DFT results

Crystal  Symmetry  Method  Remark  Result  measured
scheelite-type SrMoO4  I41/a  r2SCAN+D3  -  electronic contribution to the dielectric constant 3.49  -
Tl2O  R-3m  LAK  -  average volume per atom 27 Å³ per atom  volume = 22.51 Å³/atom (diffraction)
rutile MgF2  P42/mnm  HSEsol  -  E_f -3.7 eV per atom  formation enthalpy = -1124.2 kJ/mol (298 K)
Zn₂EuP₂  P3̄m1, trigonal  vdW-DF2  -  E_f -0.7 eV per atom  -
dipotassium magnesium dicarbonate  R3̄m, rhombohedral  r2SCAN0  -  E_f -2.1 eV per atom  -
cuprous azide  I4₁/a, tetragonal  RPBE  -  static dielectric constant ε0 3  static permittivity = 9.3
CuSiO₃·H₂O dioptase  -  DFT (PBE)  -  average volume per atom 10 Å³ per atom  volume = 9.34 Å³/atom (diffraction)
vulcanite cupric telluride  -  r2SCAN+D3  -  E_f 0.0 eV per atom  formation enthalpy = -23.6 kJ/mol (powder, 298 K, emf)
NaCl-type dysprosium monoarsenide  -  DFT (PBEsol)  -  a-axis length 5.732 Å  a = 5.78 Å (diffraction)
α-BeH2  Ibam  HSEsol  -  a-axis length 4.016 Å; cell length b 8.790 Å; length of lattice vector c 7.550 Å  a = 4.16, b = 9.082, c = 7.707 Å (diffraction, on the paper's own axes)
calcium magnesium silicide  Pnma, orthorhombic  BLYP  -  a-axis length 7.555 Å; cell length b 4.456 Å; length of lattice vector c 8.393 Å  a = 7.482, b = 4.432, c = 8.313 Å (on the paper's own axes)
europium titanium oxide  Pm3̄m, cubic  r2SCAN+D3  -  a-axis length 3.887 Å  a = 3.905 Å (cubic perovskite)
3C-carborundum  F4̄3m, cubic  hybrid DFT (HSE06)  -  electronic contribution to the dielectric constant 6.37  electronic permittivity = 6.52
ZnLa₂BaO₅  I4/mcm, tetragonal  revPBE  of the electrons alone, at long wavelengths  real part of the refractive index 2.18; Δn 0.0238  -
SnBaS₂  P2₁/c, monoclinic  PBE0  -  calculated Eg (direct) 3.02 eV  band gap = 2.4 eV (monoclinic)
aluminum triiodide  P2₁/c, monoclinic  DFT (LDA)  -  a-axis length 9.314 Å; cell length b 5.840 Å; length of lattice vector c 11.520 Å; unit cell parameter beta 107.77 degrees  -
dinickel boride  I4/mcm, tetragonal  BEEF-vdW  -  average volume per atom 9 Å³ per atom  volume = 8.82 Å³/atom (diffraction)
Hg3AsS4Cl  P63mc  revPBE+D3  -  a-axis length 7.513 Å; length of lattice vector c 8.616 Å  a = 7.45, c = 9.022 Å (single crystal, 293 K, single-crystal X-ray diffraction)
EuKGeS₄  P2₁, monoclinic  hybrid DFT (HSE06)  -  μ_spin(Eu) 6.15 μ_B  -
antiferroelectric potassium cyanide  -  r2SCAN0  in the model cell's axes, which needn't be the real crystal's  second-order elastic constant C11 28.1 GPa; second-order elastic constant C12 3.9 GPa; second-order elastic constant C13 20.2 GPa; second-order elastic constant C33 40.1 GPa; second-order elastic constant C44 3.1 GPa; second-order elastic constant C66 4.8 GPa  -
LaOs4Sb12  Im-3  revPBE+D3  -  E_f -0.2 eV per atom  -
SnVRh₂  I4/mmm, tetragonal  revPBE+D3  -  a-axis length 4.008 Å; length of lattice vector c 7.293 Å  a = 4.062, c = 7.291 Å (tetragonally distorted Heusler)
diberyllium carbide  Fm3̄m, cubic  DFT (r2SCAN)  -  second-order elastic constant C33 599 GPa; second-order elastic constant C44 207 GPa; second-order elastic constant C66 207 GPa  -
Er₂Ba₃P₄S₁₆  Pbcn, orthorhombic  B3LYP  4f levels left out  calculated Eg (direct) 3.89 eV  -